Calculated properties

[Boltzmann equation in r2SCAN+U] monoclinic NiAu₂GeO₄ (No. 10) (remark: without scattering by spins): ratio of the best direction's lattice thermal conductivity to the worst's at 300 K by the Boltzmann equation in r2SCAN+U = 1.62, lattice thermal conductivity in its worst direction at 300 K by the Boltzmann equation in r2SCAN+U = 14.72 W/(m K), mean lattice thermal conductivity in r2SCAN+U at 300 K = 19.16 W/(m K)
[Boltzmann equation in r2SCAN+U] trigonal GeW₁₈O₃₈ (No. 143), temperature: 300, grain: 50: ratio of the best direction's lattice thermal conductivity to the worst's at 300 K by the Boltzmann equation in r2SCAN+U = 1.02, mean width of the phonons, as a share of their frequency, at 300 K by the Boltzmann equation in r2SCAN+U = 0.58 %, share of the lattice thermal conductivity that is tunnelling between modes at 300 K by the Boltzmann equation in r2SCAN+U = 3.88 %, mean lattice thermal conductivity in r2SCAN+U at 300 K in grains of 50 nm = 4.2 W/(m K)
[Boltzmann equation in r2SCAN+U] monoclinic AgCuO₂ (No. 12) (remark: without scattering by electrons): ratio of the best direction's lattice thermal conductivity to the worst's at 300 K by the Boltzmann equation in r2SCAN+U = 16.07, lattice thermal conductivity in its worst direction at 300 K by the Boltzmann equation in r2SCAN+U = 1.58 W/(m K), mean lattice thermal conductivity at 300 K by the Boltzmann equation in r2SCAN+U = 11.10 W/(m K)
[Boltzmann equation in r2SCAN+U] orthorhombic LiFe₂GaRh₂O₈ (No. 19) (remark: without scattering by spins): ratio of the best direction's lattice thermal conductivity to the worst's at 300 K by the Boltzmann equation in r2SCAN+U = 1.10, lattice thermal conductivity in its worst direction at 300 K by the Boltzmann equation in r2SCAN+U = 17.87 W/(m K), mean lattice thermal conductivity at 300 K by the Boltzmann equation in r2SCAN+U = 18.56 W/(m K), mean lattice thermal conductivity in r2SCAN+U at 300 K in grains of 50 nm = 4.7 W/(m K)
[Boltzmann equation in r2SCAN+U] monoclinic Na₂PbNiO₄ (No. 10) (remark: without scattering by spins): ratio of the best direction's lattice thermal conductivity to the worst's at 300 K by the Boltzmann equation in r2SCAN+U = 2.08, lattice thermal conductivity in its worst direction at 300 K by the Boltzmann equation in r2SCAN+U = 3.56 W/(m K), mean lattice thermal conductivity in r2SCAN+U at 300 K = 5.70 W/(m K)
[Boltzmann equation in r2SCAN+U] triclinic BiMnGaO₅ (No. 2) (remark: without scattering by spins): ratio of the best direction's lattice thermal conductivity to the worst's at 300 K by the Boltzmann equation in r2SCAN+U = 1.28, lattice thermal conductivity in its worst direction at 300 K by the Boltzmann equation in r2SCAN+U = 3.01 W/(m K), mean lattice thermal conductivity in r2SCAN+U at 300 K = 3.43 W/(m K)
[Boltzmann equation in r2SCAN+U] Ca2AgNi2V2O8(AsO4) (I41/acd) (remark: without scattering by spins): ratio of the best direction's lattice thermal conductivity to the worst's at 300 K by the Boltzmann equation in r2SCAN+U = 1.03, lattice thermal conductivity in its worst direction at 300 K by the Boltzmann equation in r2SCAN+U = 2.88 W/(m K), mean lattice thermal conductivity at 300 K by the Boltzmann equation in r2SCAN+U = 2.90 W/(m K)
[Boltzmann equation in r2SCAN+U] orthorhombic ScWO₄ (No. 65) (remark: without scattering by spins): ratio of the best direction's lattice thermal conductivity to the worst's at 300 K by the Boltzmann equation in r2SCAN+U = 2.26, lattice thermal conductivity in its worst direction at 300 K by the Boltzmann equation in r2SCAN+U = 14.08 W/(m K), mean lattice thermal conductivity in r2SCAN+U at 300 K = 20.7 W/(m K)
[Boltzmann equation in r2SCAN+U] Mg3Ni3MnO8 (R-3m) (remark: without scattering by spins): ratio of the best direction's lattice thermal conductivity to the worst's at 300 K by the Boltzmann equation in r2SCAN+U = 1.29, lattice thermal conductivity in its worst direction at 300 K by the Boltzmann equation in r2SCAN+U = 12.03 W/(m K), mean lattice thermal conductivity in r2SCAN+U at 300 K = 13.2 W/(m K)
[Boltzmann equation in r2SCAN+U] HfVO4 (C2/m) (remark: without scattering by spins): ratio of the best direction's lattice thermal conductivity to the worst's at 300 K by the Boltzmann equation in r2SCAN+U = 1.77, lattice thermal conductivity in its worst direction at 300 K by the Boltzmann equation in r2SCAN+U = 5.55 W/(m K), mean lattice thermal conductivity in r2SCAN+U at 300 K = 7.47 W/(m K)
[Boltzmann equation in r2SCAN+U] orthorhombic VO (No. 59) (remark: without scattering by spins): ratio of the best direction's lattice thermal conductivity to the worst's at 300 K by the Boltzmann equation in r2SCAN+U = 1.32, lattice thermal conductivity in its worst direction at 300 K by the Boltzmann equation in r2SCAN+U = 55.59 W/(m K), mean lattice thermal conductivity at 300 K by the Boltzmann equation in r2SCAN+U = 63.84 W/(m K)
[Boltzmann equation in r2SCAN+U] trigonal Ti₂V₄O₉ (No. 165) (remark: without scattering by spins): ratio of the best direction's lattice thermal conductivity to the worst's at 300 K by the Boltzmann equation in r2SCAN+U = 1.09, lattice thermal conductivity in its worst direction at 300 K by the Boltzmann equation in r2SCAN+U = 14.14 W/(m K), mean lattice thermal conductivity at 300 K by the Boltzmann equation in r2SCAN+U = 15.04 W/(m K)
[Boltzmann equation in r2SCAN+U] tetragonal NiTaO₄ (No. 109) (remark: without scattering by spins): ratio of the best direction's lattice thermal conductivity to the worst's at 300 K by the Boltzmann equation in r2SCAN+U = 1.30, lattice thermal conductivity in its worst direction at 300 K by the Boltzmann equation in r2SCAN+U = 7.71 W/(m K), mean lattice thermal conductivity at 300 K by the Boltzmann equation in r2SCAN+U = 8.48 W/(m K)
[Boltzmann equation in r2SCAN+U] NiPtO3 (Pna21) (remark: without scattering by spins): ratio of the best direction's lattice thermal conductivity to the worst's at 300 K by the Boltzmann equation in r2SCAN+U = 1.14, lattice thermal conductivity in its worst direction at 300 K by the Boltzmann equation in r2SCAN+U = 25.43 W/(m K), mean lattice thermal conductivity in r2SCAN+U at 300 K = 27.4 W/(m K)
[Boltzmann equation in r2SCAN+U] orthorhombic CaMnO₃ (No. 62) (remark: without scattering by spins): ratio of the best direction's lattice thermal conductivity to the worst's at 300 K by the Boltzmann equation in r2SCAN+U = 1.06, lattice thermal conductivity in its worst direction at 300 K by the Boltzmann equation in r2SCAN+U = 8.45 W/(m K), mean lattice thermal conductivity in r2SCAN+U at 300 K = 8.77 W/(m K) [experiment: thermal conductivity 4.15 W/(m K) (295 K)]
[Boltzmann equation in r2SCAN+U] SmBiV2W2O12 (P21) (remark: without scattering by spins): ratio of the best direction's lattice thermal conductivity to the worst's at 300 K by the Boltzmann equation in r2SCAN+U = 1.31, lattice thermal conductivity in its worst direction at 300 K by the Boltzmann equation in r2SCAN+U = 2.17 W/(m K), mean lattice thermal conductivity in r2SCAN+U at 300 K = 2.55 W/(m K)